First-principles data

Formula & Symmetry & Case & experiment & Theory & Remark & Result \\
\hline
stannous sulfide & Pnma & - & electron mass = 0.45 m_e (density-of-states, approximate) & r2SCAN meta-GGA & - & average electron effective mass 0.22 mₑ \\
RbCa(CO3)F & P-6m2 & - & - & r2SCAN meta-GGA & without LO-TO splitting & top zone-centre optical mode 1476 cm-1 \\
Na$_2$CdSiO$_4$ & Pmn2$_1$ & - & - & r2SCAN, for one domain at 0 K & - & magnitude of the longitudinal piezoelectric coefficient d$_{33}$ along c 12.5 pC/N \\
Li2Ni2TiO5 & C2/m & - & - & r2SCAN meta-GGA & - & ΔH$_f$ -2.17 eV atom⁻¹ \\
Mg$_2$Pt & Fm$\bar{3}$m & - & - & r2SCAN meta-GGA & - & calculated density 6.70 g/cc; E$_{coh}$ 3.69 eV atom⁻¹; density of states at the Fermi energy 0.277 per eV per atom \\
FeIr$_4$ & I4/mmm & - & - & r2SCAN meta-GGA & - & RMS Fermi velocity v$_F$,rms 4.58 10⁵ m/s \\
PbAs$_2$O$_6$ & P$\bar{3}$1m & temperature: 300, mass of: Pb, mass: 40.0 & - & Boltzmann equation in r2SCAN, with Pb's mass set to 40 & - & relative coherence contribution to the lattice thermal conductivity at room temperature (BTE, r2SCAN, one element's mass changed) 3 %; Γ$_{4ph}$/Γ$_{total}$ of heat-carrying phonons at room temperature (r2SCAN, BTE, mass of one element changed) 9 %; phonon mean free path at 50% cumulative lattice thermal conductivity at room temperature (BTE, r2SCAN, one element's mass changed) 32.2 nm \\
PrPdCd4 & Cmmm & - & - & r2SCAN meta-GGA & - & calculated density 8.59 g/cc; density of states at the Fermi energy 0.50 per eV per atom \\
Ge$_2$(OH)Br & Cm & - & - & r2SCAN+rVV10 & - & maximum eigenvalue of the hole effective-mass tensor 2.41 mₑ; VB1–VB2 splitting at the VBM 0.32 eV; smallest splitting between the lowest and next conduction bands near the conduction band minimum 0.71 eV; minimum energy spacing between the highest and second-highest valence bands near the band edge 0.23 eV; electron effective mass averaged in the layer plane 0.05 mₑ \\
Bi$_2$GeWO$_8$ & I$\bar{4}$ & - & - & r2SCAN meta-GGA & - & calculated band-gap energy 2.69 eV \\
Sr$_3$Al$_2$N$_4$ & Pnna & - & - & r2SCAN meta-GGA & - & calculated band-gap energy 2.43 eV \\
AsPS$_3$ & P1 & - & - & r2SCAN+D4 & - & magnetic moment 0.00 μ_B/atom \\
beta-Ga2Se3 & Cc & - & band gap = 2.28 eV (optical absorption edge) & HSE06 hybrid DFT & - & calculated minimum direct band gap 2.10 eV; calculated density 4.90 g/cc \\
Ca$_4$PdCd$_3$ & Im$\bar{3}$m & wavelength: 532, thickness: 10 & - & PBEsol, from the optical spectrum & - & intraband plasma energy ħω_p 5.62 eV \\
Sc$_3$RuC$_4$ & Immm & - & - & r2SCAN, from the optical spectrum & - & intraband plasma energy ħω_p 2.96 eV \\
skutterudite Sn$_3$Ir$_2$Te$_3$ & R$\bar{3}$ & - & - & r2SCAN, of the electrons alone, at long wavelengths & - & double refraction 0.005; optical refractive index 4.007 \\
ThZrBr8 & C2 & - & - & r2SCAN+rVV10 with independent particles and HSE06's gap & - & IPA optical dielectric constant 3.94; ν$_d$ 17.9; difference in optical absorption threshold between polarizations 0.06 eV; maximum theoretical power conversion efficiency (PCE) of a solar absorber layer 500 nm thick 0.2 %; abs. coeff. (589 nm) 0.00 per μm \\
LuY3C4Cl4 & Cm & - & - & r2SCAN+rVV10 & - & mean atomic volume 19.4 Å³/atom \\
CePtN & P4/nmm & - & - & PBEsol, harmonic & - & minimum PBEsol ω$_{opt}$ at Γ (< 0 if imaginary) 44 cm-1; ω$_{max}$(Γ) (PBEsol, no NAC) 517 cm-1; lowest phonon frequency at cell-doubling q-points (PBEsol, negative if imaginary) -18 cm-1; most negative imaginary-mode wavenumber calculated with the PBEsol functional (0 if none) -18 cm-1; highest phonon frequency calculated with PBEsol 637 cm-1 \\
α-osmium tetraphosphide & - & - & - & r2SCAN meta-GGA & - & ΔH$_f$ -0.45 eV atom⁻¹ \\
Li$_4$CuBeSi$_2$ & P$\bar{6}$m2 & - & - & r2SCAN meta-GGA & - & calculated density 2.26 g/cc; signed distance to the hull of all other phases (positive above) 21 meV/atom; E$_{coh}$ 3.15 eV atom⁻¹; density of states at the Fermi energy 0.15 per eV per atom \\
thallous borohydride & Pnma & - & - & r2SCAN meta-GGA & - & ΔH$_f$ -0.08 eV atom⁻¹ \\
K$_2$Pb$_2$O$_3$ & I2$_1$3 & - & - & r2SCAN, of the electrons alone, at long wavelengths & - & double refraction 0.000; optical refractive index 2.201 \\
NaLiBi2Te4 & R-3m & - & - & r2SCAN meta-GGA & - & magnetic moment 0.00 μ_B/atom \\